Q: What does r2SCAN give for Ga2GeO5 (space group Pnnm, No. 58)?
A: The shear modulus is 63 GPa and the Young's modulus is 163 GPa.

Q: What does HSE06 give for terbium titanate (space group Fd-3m, No. 227)?
A: The bulk modulus in HSE06 is 209 GPa, the shear modulus in HSE06 is 113 GPa and the Young's modulus in HSE06 is 288 GPa.
In the lab, it shows a bulk modulus of 206.3 GPa (single crystal, 300 K, resonant ultrasound spectroscopy).

Q: What does r2SCAN give for metallic silver?
A: The energy of formation is 0.00 eV per atom.

Q: What does r2SCAN+U give for Sr7Cu8SnO16 (space group C2, No. 5)?
A: The shear modulus is 47 GPa and the Young's modulus is 124 GPa.